GGA-PBEsol predicts that Cu2GaBSi2 (space group P-6m2) has a heat of formation of 0.61 eV per atom.
MS2 gives BaSrOS (space group P4/mmm) (remark: doubtful) a conduction-band effective mass of 0.47 m0.
r²SCAN predicts that Zn2TeS (space group P-4m2, tetragonal) has a volume per atom of 23.9 Å³/atom.
GGA-PBE gives CsInSeTe (space group Pmm2, orthorhombic) a heat of formation of -0.68 eV per atom.
LDA gives Cd7ZnS8 (space group P3m1, trigonal) (-0.8% biaxial strain in the (11-20) plane) a volume per atom of 23.5 Å³/atom.
GGA-PBEsol gives Mg2Pb4S5Se (space group P3m1) a calculated direct band gap of 1.558 eV.
PBE+rVV10L predicts that AuCuSn2 (space group Pmma, orthorhombic) (+3% uniaxial strain along [010]) has a density of electronic states g(E) within roughly 0.2 eV on either side of the Fermi level of 0.372 states/eV per atom.
MACE-MPA-0+D3(BJ) (machine-learned potential) predicts that EuSrHfZrO6 (space group F-43m) (at 2 GPa) has a volume per atom of 14.1 Å³/atom.
LAK predicts that In2GaAlO6 (space group Cm, monoclinic) (+2% biaxial strain in the (001) plane) has a hole effective mass mh* harmonically averaged over directions of 2.458 m0.
r2SCAN+rVV10 predicts that ZrWSe4 (space group P2/m) has a density of electronic states g(E) within roughly 0.2 eV on either side of the Fermi level of 0.539 states/eV per atom.
MACE-MPA-0 (machine-learned potential) gives TiCrCo4 (space group F-43m) a lowest zone-center optical phonon frequency (negative if imaginary) of 66.17 cm⁻¹.
GGA-PBE gives SrHg (space group Pm-3m, cubic) (remark: without LO-TO splitting) a maximum zone-center phonon frequency (no LO-TO splitting) of 82 cm⁻¹.
r²SCAN gives cubic niobium carbide (-3% biaxial strain in the (111) plane) a volume per atom of 10.8 Å³/atom. In experiments on unstrained NbC (Fm-3m), the volume is 11.16 Å³/atom (diffraction).
RPBE gives SnCoO2 (space group Pmmm) a maximum atom-resolved spin moment of 2.129 Bohr magnetons.
BLYP predicts that a sheet of tantalum disulfide (TaS2) (remark: without LO-TO splitting) has a maximum zone-center phonon frequency (no LO-TO splitting) of 348 cm⁻¹.
r²SCAN predicts that Sr2ZrTiO6 (space group I4/m, tetragonal) has a static dielectric constant ε0 of 73.5.
GGA-PBE gives La2Y2Al2O9 (space group P3m1, trigonal) a volume per atom of 13.3 Å³/atom.
HSE gives KFeHf2O6 (space group Amm2, orthorhombic) (remark: not the ground state) a maximum atom-resolved spin moment of 4.129 Bohr magnetons.
PET-OMat-S (machine-learned potential) predicts that Fe6AuSn4 (space group R-3m, rhombohedral) has a lowest zone-center optical phonon frequency (negative if imaginary) of -47.98 cm⁻¹.
LDA predicts that RbNaO (space group P4/nmm) has a volume per atom of 20.6 Å³/atom.
GGA-PBE predicts that Ru2CoNiSi8 (space group C2/m, monoclinic) (-1% biaxial strain in the (001) plane) has a density of electronic states g(E) within roughly 0.4 eV on either side of the Fermi level of 0.239 states/eV per atom, an E_strained − E_unstrained of 2.096 meV/atom and a half-trace of the in-plane stress tensor (compression negative) of -2.262 GPa.
revPBE predicts that a sheet of WSTe has a calculated direct band gap of 1.552 eV.
SevenNet-0 (machine-learned potential) gives Au3CdSn (space group P3m1, trigonal) (+1.2% shear strain between [11-20] and [0001]) an E_strained − E_unstrained of 0.011 meV/atom and a τ of 0.024 GPa.
GGA-PBE predicts that calcite-type gallium borate (remark: without LO-TO splitting) has a maximum zone-center phonon frequency (no LO-TO splitting) of 1227 cm⁻¹.